First-principles data

ramsdellite-type titanium dioxide ((100) in-plane biaxial strain of -1.2%) was studied in DFT (r2SCAN), where its volume equals 11.2 Å3/atom. Experiment gives unstrained TiO2 (Pnma) a volume of 11.43 Å³/atom (diffraction). MgAg2SnS4 (#121) was studied in DFT-PBEsol, where its harmonic average of the effective mass of holes over crystal directions equals 0.269 m0, its arithmetic mean of the Voigt and Reuss shear moduli equals 15.00 GPa, its VRH-averaged elastic modulus E equals 41.58 GPa, its C11 equals 70.80 GPa and its C12 equals 56.15 GPa. Within HSE03, Cd7S5Te2 (R3m) is found to have a computed minimum direct band gap of 0.475 eV. ZnScGaSe3Te (P1) was studied in DFT-PBEsol, where its static ε_r equals 11.5. Within PBE0, Y2GeBr2 (#166) is found to have a computed minimum direct band gap of 1.673 eV. Within DFT-PBEsol, ordered In0.25Ga0.75P0.75Sb0.25 (#160) ((0001) in-plane biaxial strain of +1%) (remark: without LO-TO splitting) is found to have a highest phonon wavenumber at q = 0 (without LO–TO splitting) of 355 cm⁻¹. barium titanium sulfide (#99) was studied in hybrid DFT (HSE06), where its computed electronic band gap equals 0.39 eV. When BaTiS3 (hexagonal room-temperature phase, P63cm) is measured, the band gap is 0.3 eV (300 K, scanning tunnelling spectroscopy). Ca2ZnPAs (Cmc21) was studied in r2SCAN+D3(BJ) (remark: doubtful: it includes the strain energy of another functional's geometry), where its formation energy per atom equals -1.18 eV/atom. Pb5SnS5Se (#156) ((0001) in-plane biaxial strain of +3.6%) was studied in DFT (r2SCAN), where its strain perpendicular to the (0001) plane equals -3.794 %. AlAgCu2 (#10) (in the NiAgCu2 lattice) was studied in DFT-PBEsol, where its e-ph coupling constant equals 0.271 and its mean free path of electrons at room temperature equals 18.17 nm. SeIBr (P1) was studied in rVV10, where its computed electronic band gap equals 0.42 eV. Be2Hg2Zn3Te7 (R3m) was studied in DFT-PBEsol, where its harmonic average of the effective mass of holes over crystal directions equals 0.183 m0, its arithmetic mean of the Voigt and Reuss shear moduli equals 21.98 GPa, its VRH-averaged elastic modulus E equals 57.37 GPa, its C11 equals 78.40 GPa and its C12 equals 31.60 GPa.